DFT results

* vacancy-ordered double perovskite potassium hexabromopalladate(IV), start: r²SCAN: GW (G0W0 from r2SCAN) theoretical VBM–CBM gap 2.02 eV
* alpha-tin monoselenide (#62): HSE theoretical VBM–CBM gap 0.87 eV [experiment: band gap = 0.91 eV (300 K, optical absorption edge)]
* cubic TaCs2Cl6 (#225): GGA-PBE theoretical VBM–CBM gap 0.00 eV
* claudetite I (arsenic(III) oxide): evGW0 theoretical VBM–CBM gap 6.23 eV [experiment: band gap = 4.0 eV (monoclinic)]
* monoclinic thallium antimony sulfide (TlSbS2) (#15): HSE06+D3 theoretical VBM–CBM gap 1.08 eV [experiment: TlSbS2 (P-1): band gap = 1.54 eV (300 K, indirect, electroabsorption)]
* triclinic lithium molybdate (Li2MoO4) (#2): GGA-PBEsol theoretical VBM–CBM gap 4.19 eV
* tetragonal CdMg4SeS4 (#82): HSE theoretical VBM–CBM gap 3.77 eV
* CsAgCl2 (P4/nmm): HSE theoretical VBM–CBM gap 3.69 eV [experiment: CsAgCl2 (Cmcm): optical gap = 4.38 eV (powder, indirect, microcrystals grown with NaCl additive (Na/Ag = 0.5), Tauc plot)]
* monoclinic AlMgSiN3 (#9): HSE theoretical VBM–CBM gap 5.53 eV
* cubic NiCs2Br6 (#225): GGA-PBE theoretical VBM–CBM gap 0.34 eV
* Ba3Gd2Sc2O9 (R3): GGA-PBE theoretical VBM–CBM gap 3.19 eV
* BeHCl (Cmc21), start: r²SCAN: GW (G0W0 from r2SCAN) theoretical VBM–CBM gap 8.73 eV
* NaInSn (P3112), no spin: r²SCAN theoretical VBM–CBM gap 0.00 eV
* tetragonal CrMnNaF6 (#113): r2SCAN+U theoretical VBM–CBM gap 1.38 eV
* monoclinic Al2Bi3Te3Br9 (#8): r2SCAN+D4 theoretical VBM–CBM gap 1.81 eV
* chalcopyrite AgTlS2: HSE theoretical VBM–CBM gap 0.51 eV [experiment: AgTlS2 (phase not stated): band gap = 1.1 eV]